Simulation summary

Within r²SCAN, TaIr (P4/mmm) is found to have an atomic volume of 16 Å³/atom. In the lab, TaIr (Pmma) shows a volume of 15.47 Å³/atom (diffraction).